DFT results

compound & space group & case & method & remark & result & measured \\
\hline
TiSi$_{3}$C$_{4}$ & P3m1 & - & DFT (LDA) & - & calculated largest E$_{g}$ near the Fermi energy 0.968 eV; calculated HOMO-LUMO gap 0.968 eV & - \\
ZnCdIn$_{4}$O$_{8}$ & F-43m & - & PBE+D3(BJ) & doubtful: it includes the strain energy of another functional's geometry & ΔE$_{mix}$ vs. Fd-3m CdIn$_{2}$O$_{4}$ and Fd-3m ZnIn$_{2}$O$_{4}$ 10.11 meV atom⁻¹ & - \\
gray tin (elemental tin) & - & (111) surface plane, 11.5 Å thick hydrogen-passivated film & DFT-PBE & - & work function Φ 4.64 eV & - \\
zinc-blende cadmium(II) telluride(110) surface & F-43m & 7.0 Å thick film & PBE0@PBE & - & calculated smallest direct gap 2.829 eV & bulk CdTe (F-43m): band gap 1.45 eV (298 K) \\
L11 PtCu(10-10) surface & R-3m & 4.7 Å thick film & PET-MAD-S 1.6 (machine-learned potential) & - & surface energy σ 2.09 J m⁻² & - \\
ScSbSe2Te & R3m & - & DFT-HSE06 & - & calculated electronic band gap 0.75 eV & - \\
HfTiMo$_{2}$Si$_{4}$(100) surface & C2/m & 12.5 Å thick film & DFT-r2SCAN & - & work function Φ 3.92 eV & - \\
SnWO$_{5}$ & Pmc2$_{1}$ & - & DFT-PBE & - & E$_{form}$ -1.77 eV per atom & - \\
SiO2 & Fd-3m & - & rigid-ion Morse (force field) & - & V/N 17.0 Å^3/atom & volume 15.04 Å³/atom (diffraction) \\
vacancy-ordered double perovskite cesium hexachlorotellurate(111) surface & - & 18.1 Å thick film & DFT-HSE06 & - & calculated electronic band gap 3.56 eV & bulk Cs2TeCl6 (Fm-3m): optical gap 3.15 eV (powder, 300 K, UV-vis absorption) \\
TaMo$_{3}$N$_{4}$ & - & (10-10) film, ca. 7 Å thick & r2SCAN+D3(BJ)+SOC & - & D(E) averaged from about 0.2 eV below to about 0.2 eV above E$_{F}$ 0.527 states/eV per atom & - \\
Li$_{2}$NbBiO$_{6}$(11-20) surface & R-3 & 10.4 Å thick film & DFT-PBEsol & - & calculated electronic band gap 0.93 eV & - \\